Compound & Space group & System & Method & Remark & Atomic volume [Å³ per atom] & observed \\
\hline
wurtzite MgTe & - & -1% uniaxial strain along [11-20] & PET-MAD-S 1.6 (machine-learned potential) & - & 33.7 & unstrained MgTe (P63mc): volume 32.42 Å³/atom (diffraction) \\
orthorhombic Sc$_2$Se$_2$Te & Immm & - & BEEF-vdW & - & 27.6 & - \\
trigonal HfPtSe$_3$Te & P3m1 & +1.5% biaxial strain in the (0001) plane & rVV10 & - & 26.0 & - \\
rhombohedral PbBrI & R-3m & +1% biaxial strain in the (0001) plane & LDA & - & 35.9 & - \\
orthorhombic Zn$_2$In & Cmcm & - & HSE06 & - & 18.8 & - \\
tetragonal Ti$_3$MoIn$_2$ & P4/mmm & - & r²SCAN & - & 18.0 & - \\
CdZn5S6 & Pmm2 & - & r²SCAN & - & 20.4 & - \\
Fe3N2 & I4/mmm & - & r²SCAN & not the ground state; doubtful: the cells may be in different spin or electronic states, so their differences needn't come from the stated change & 9.8 & - \\
NiAlSn & F-43m & - & r²SCAN & - & 17.1 & - \\
LiZrRuBi & F-43m & - & r²SCAN & - & 17.5 & - \\
tetragonal Ag$_2$CdSiTe$_4$ & I-42m & - & PBEsol+D3(BJ) & - & 29.4 & - \\
ZrNb2N3 & P-6m2 & - & GAM & - & 11.2 & - \\
tetragonal Rb$_2$NaInF$_6$ & I4/m & - & HSE06 & - & 16.7 & - \\
tetragonal Ti$_3$HfCN$_3$ & I4mm & - & MACE-MPA-0 (machine-learned potential) & - & 10.3 & - \\
TiNbSnC & P-3m1 & - & optB88-vdW & - & 15.9 & - \\
tetragonal Mg$_2$YPd$_2$ & I4/mmm & - & PBEsol & - & 19.7 & - \\
Ni2In-type MnCoGe & - & +1.5% uniaxial strain along [11-20] & r²SCAN & - & 12.8 & - \\
orthorhombic Hf$_2$VSi$_2$Ge & Cmmm & - & N12 & - & 15.8 & - \\
rhombohedral Cd$_3$HgS$_3$Se & R3m & - & r²SCAN & - & 26.4 & - \\
cubic Sc$_3$GaN & Pm-3m & - & PET-OMAD-S (machine-learned potential) & - & 16.3 & - \\
orthorhombic YHfNO$_2$ & I2$_1$2$_1$2$_1$ & - & r2SCAN+D3(BJ) & - & 13.0 & - \\
tetragonal Ga$_3$P$_2$Sb & I-4m2 & - & PET-OMat-S (machine-learned potential) & - & 23.7 & - \\
alpha-KrF$_2$ & - & at 6 GPa & HSE06+D3 & - & 15.2 & - \\
tetragonal TiAu$_4$ & I4/m & - & AM05 & - & 16.5 & - \\
CaSn2S3 & P-3m1 & - & PET-MAD-S 1.6 (machine-learned potential) & - & 24.5 & - \\
orthorhombic W$_3$Mo$_5$ & Fmmm & - & PET-MAD-S 1.6 (machine-learned potential) & - & 15.9 & - \\
tetragonal W$_4$MoAl & P4/mmm & - & PBEsol & - & 15.5 & - \\
tetragonal HfAlS & P4/nmm & - & PET-OMAD-S (machine-learned potential) & - & 17.3 & - \\
orthorhombic TaGe & Fdd2 & - & LDA & - & 17.2 & - \\
orthorhombic TaCuIrAl & Pmmm & - & r²SCAN & - & 14.7 & - \\
orthorhombic Hf$_2$WN$_3$ & Immm & - & r²SCAN & - & 11.1 & - \\
rhombohedral Cs$_3$Li$_3$Bi$_2$ & R-3m & - & r²SCAN & - & 41.9 & - \\